{"compound": "BaV3O8", "space_group": "P21/m", "method": "r²SCAN+U+rVV10", "magnetic moment per atom [μ_B/atom]": 0.00}
{"compound": "Ga8BiAs7", "space_group": "F-43m", "system": "(331) surface", "method": "r2SCAN", "γ_surf [J/m^2]": 0.78}
{"compound": "Ca2Pd2Ga", "space_group": "Fdd2", "method": "r2SCAN", "elastic shear modulus [GPa]": 26, "Young's modulus E [GPa]": 69}
{"compound": "Na2GeO3", "space_group": "Cmc21", "system": "(100) surface", "method": "r2SCAN", "valence band maximum below the vacuum level [eV]": 5.06}
{"compound": "Pa15MoN16", "space_group": "Im-3m", "method": "r2SCAN", "density [g cm⁻³]": 13.30, "ΔE vs. competing phases [meV atom⁻¹]": 79, "atomization energy per atom [eV/atom]": 7.19, "Fermi-level density of states [per eV per atom]": 0.44}
{"compound": "CdGa2SnAs4", "space_group": "I-42m", "system": "Al incorporated on the Cd sublattice (AlCd)", "method": "a hydrogen-like model (on r²SCAN+rVV10's band mass)", "remark": "a hydrogen-like estimate", "donor ionisation energy EC − ED calculated with HSE06 [eV]": 0.00, "depth of the deepest CTL from the closest band edge (HSE06 hybrid functional) [eV]": 0.00}
{"compound": "NbRh", "space_group": "P2/m", "system": "(20-1) surface", "method": "r2SCAN", "workfunction [eV]": 4.40}
{"compound": "Pb5ZrTi4O15", "space_group": "Cmm2", "method": "r²SCAN+U", "calculated bandgap [eV]": 2.48}
{"compound": "NdCoSi2", "space_group": "Cmcm", "system": "(111) surface, non-spin-polarized", "method": "r2SCAN", "workfunction [eV]": 4.03}
{"compound": "Pb16O15S", "space_group": "Cm", "method": "HSE06+D3", "atomic volume [Å³ per atom]": 19.1}
{"compound": "Mn8Ni9Al18Sb", "space_group": "C2/m", "method": "r2SCAN", "remark": "the magnetic order is undecided", "largest site-resolved magnetic moment [Bohr magnetons]": 3.28, "magnetic polarization J [T]": 0.59, "absolute DOS spin polarization at EF [%]": 11, "ferromagnetic stabilization energy relative to the lowest competing magnetic order [meV per magnetic atom]": 0.0}
{"compound": "CuCd2AlTe4", "space_group": "I-42m", "method": "an optimally tuned hybrid (PBE-based, with a spin-orbit correction)", "calculated energy difference ΔEg between the smallest direct and fundamental band gaps using the optimally tuned (OT) hybrid [eV]": 0.00}
{"compound": "HfZrRu2H6", "space_group": "Amm2", "method": "r2SCAN", "K0 [GPa]": 164}
{"compound": "LaGdO2", "space_group": "I41/amd", "system": "(211) surface", "method": "r2SCAN", "γ_surf [J/m^2]": 0.89}
{"compound": "Ca3Au2Bi2", "space_group": "Cmmm", "system": "neutral vacant Bi site (VBi), Bi-rich growth conditions", "method": "r²SCAN+rVV10", "ΔEf [eV]": 1.51}
{"compound": "AuGa3(NO2)4(NO3)16", "space_group": "C2", "method": "HSE06", "calculated Eg (direct) [eV]": 3.62}
{"compound": "K3GeTe3", "space_group": "C2/c", "measured": "volume = 37.66 Å³/atom (diffraction)", "method": "r²SCAN+rVV10", "atomic volume [Å³ per atom]": 36.7}
{"compound": "NaSr3RuO6", "space_group": "R-3c", "method": "r2SCAN", "density [g cm⁻³]": 5.21, "ΔE vs. competing phases [meV atom⁻¹]": -86, "atomization energy per atom [eV/atom]": 5.13}
{"compound": "Bi3Nb12WO36", "space_group": "P1", "method": "r2SCAN", "density [g cm⁻³]": 6.18, "ΔE vs. competing phases [meV atom⁻¹]": 77, "atomization energy per atom [eV/atom]": 6.32}
{"compound": "Tm3Pd8Sb4", "space_group": "Fm-3m", "method": "r2SCAN", "remark": "4f levels left out", "calculated bandgap [eV]": 0.00}
{"compound": "Cr2V4O13", "space_group": "P21/c", "method": "r²SCAN+U", "density [g cm⁻³]": 3.13, "ΔE vs. competing phases [meV atom⁻¹]": -17}
{"compound": "Cu5Ge2", "space_group": "Cmcm", "system": "Zn interstitial (Zn(i))", "method": "r2SCAN", "remark": "with one Cu atom pushed out of its site", "insertion voltage for a single Zn atom [V]": -0.09, "volume occupied by a single inserted Zn atom [Å^3]": 15.8}
{"compound": "Sb6O8Te", "space_group": "R-3", "method": "the study of doping limits (r²SCAN, against HSE06's band edges)", "E_pin(p-type) − E_VBM [eV]": 1.00}
{"compound": "Zr2ZnN", "space_group": "P63/mmc", "method": "r2SCAN", "remark": "with most of the surface rearranged", "area-weighted mean surface energy from the Wulff construction [J/m^2]": 1.61, "Wulff area fraction of the main facet family [%]": 33.4, "flatness of the equilibrium crystal habit": 1, "equilibrium crystal shape (ECS) elongation": 1.25, "ECS sphericity": 0.94, "energy of formation of a 5 nm nanocrystal [eV/atom]": -0.855}